Calculated properties

PET-MAD-S 1.6 (machine-learned potential) gives Ag2CdSiS3Te in Cm an atomic volume of 24.1 Å³/atom.
r2SCAN+rVV10 gives S6Sn2Ti in No. 12 an atomic volume of 22.1 Å³/atom.
r2SCAN meta-GGA predicts that HgRb2SnTe4 in No. 121 has an atomic volume of 46.2 Å³/atom.
PET-OMAD-S (machine-learned potential) gives Al7As4P2Sb in No. 160 an atomic volume of 22.9 Å³/atom.
PBEsol+U predicts that AlCu2GaSe4 in No. 82 has an atomic volume of 21.4 Å³/atom.
r2SCAN+SOC gives Pb2SeSn2Te3 in No. 160 (-0.5% isotropic strain within the (0001) plane) an atomic volume of 32.5 Å³/atom.
In experiments on unstrained ZrGeO4 (I41/a), the volume is 10.41 Å³/atom (diffraction). optB88-vdW gives ZrGeO4 in I41/amd (-1% biaxial strain in the (001) plane) an atomic volume of 12.0 Å³/atom.
OFR2 predicts that Ti2Si3 in P63/mmc has an atomic volume of 16.4 Å³/atom.